DFT results

Measurements on Se2Zr (P-3m1) find an electron affinity of 5.02 eV ((001) face, photoemission threshold minus known band gap). According to rVV10, a free-standing 2D crystal of Se2Zr (space group R-3m) (1 monolayer) has an E_vac − E_CBM of 5.23 eV.

At the HSE level, the (001) surface of HgS (space group P4_2/mnm) (12.5 Å thin film) shows an E_vac − E_CBM of 4.92 eV.

According to r²SCAN, the (010) surface of Bi2CaO4 (space group Fdd2) (11.9 Å thin film) has an E_vac − E_CBM of 1.73 eV.

According to r²SCAN, the (010) surface of Cu3F2O2 (space group P2_1/c) (9.0 Å thin film) has an E_vac − E_CBM of 5.20 eV.

According to HSE, the (11-20) surface of Al4AsPSb2 (space group P3m1) (8.3 Å thin film) has an E_vac − E_CBM of 3.68 eV.

According to GGA-PBEsol, the (010) surface of N2NbOY (space group Pmc2_1) (18.5 Å thin film) has an E_vac − E_CBM of 3.24 eV.

According to r²SCAN, the (010) surface of GeI3Tl (space group Pnma) (6.5 Å thin film) has an E_vac − E_CBM of 3.77 eV.

At the vdW-DF3-opt2 level, the (10-10) surface of CdS2SeZn2 (space group P6_3mc) (3.4 Å thin film) shows an E_vac − E_CBM of 3.86 eV.

According to r²SCAN, the (001) surface of O4SiSr2 (space group Fddd) (6.4 Å thin film) has an E_vac − E_CBM of 2.03 eV.

According to HSE03, the (001) surface of GeO4Sn (space group Pmmm) (9.8 Å thin film) has an E_vac − E_CBM of 5.32 eV.

At the r2SCAN+SOC level, the (010) surface of PtSc2Sn (space group P2_1/m) (4.4 Å thin film) shows an E_vac − E_CBM of 3.79 eV.

According to r²SCAN, the (110) surface of Cs2F6RbSc (space group Fm-3m) (13.2 Å thin film) has an E_vac − E_CBM of 0.98 eV.

At the PBEsol+D3(BJ) level, the (100) surface of AlB5N6 (space group C2) (11.9 Å thin film) shows an E_vac − E_CBM of 4.83 eV.

At the MS0 level, the (110) surface of Cd2PoS (space group I-42d) (8.9 Å thin film) shows an E_vac − E_CBM of 4.09 eV.

At the GGA-PBEsol level, the (010) surface of Br2KLi (space group Cmcm) (7.2 Å thin film) shows an E_vac − E_CBM of 2.63 eV.

According to GGA-PBEsol, a sheet of Pt3PdSe8 has an E_vac − E_CBM of 4.70 eV.